DFT results

According to r2SCAN+U, Rb2CoTe3O12 in C2/m has a max. atomic moment of 0.95 μB, a magnetization of 0.00 T and an energy by which FM order is favored over the best competing order of -1 meV per magnetic atom. Experimentally, MnCoNiGa (F-43m) has a saturation moment per atom of 1.117 μB (5 K, SQUID magnetometry). According to DFT-r2SCAN, MnCoNiGa in P4_2/mmc has a max. atomic moment of 3.39 μB, a magnetization of 1.24 T, a magnitude of the spin polarization at the Fermi level of 49 % and an energy by which FM order is favored over the best competing order of 108 meV per magnetic atom. At the DFT-r2SCAN level, Ba2YCu4O8 in Cmmm shows a max. atomic moment of 0.47 μB, a magnetization of 0.00 T, a magnitude of the spin polarization at the Fermi level of 0.00 % and an energy by which FM order is favored over the best competing order of -45 meV per magnetic atom. According to DFT-HSE06, LiFeSiO4 in Pnma has a max. atomic moment of 4.03 μB, a magnetization of 0.00 T and an energy by which FM order is favored over the best competing order of -72 meV per magnetic atom. At the DFT-r2SCAN level, Ni2RuWRe2O12 in Cmmm (remark: the magnetic order is undecided) shows a max. atomic moment of 1.59 μB, a magnetization of 0.24 T, a magnitude of the spin polarization at the Fermi level of 100 % and an energy by which FM order is favored over the best competing order of 0.0 meV per magnetic atom. According to r2SCAN+U, Sr(VO)2(AsO4)2 in P2_12_12_1 (remark: the magnetic order is undecided) has a max. atomic moment of 0.76 μB, a magnetization of 0.00 T and an energy by which FM order is favored over the best competing order of 0.0 meV per magnetic atom. According to DFT-r2SCAN, AgCuO2 in R-3m has a max. atomic moment of 0.98 μB, a magnetization of 0.00 T and an energy by which FM order is favored over the best competing order of -10 meV per magnetic atom. At the r2SCAN+U level, CaLaNiTaO6 in Pc shows a max. atomic moment of 1.71 μB, a magnetization of 0.00 T and an energy by which FM order is favored over the best competing order of -7 meV per magnetic atom.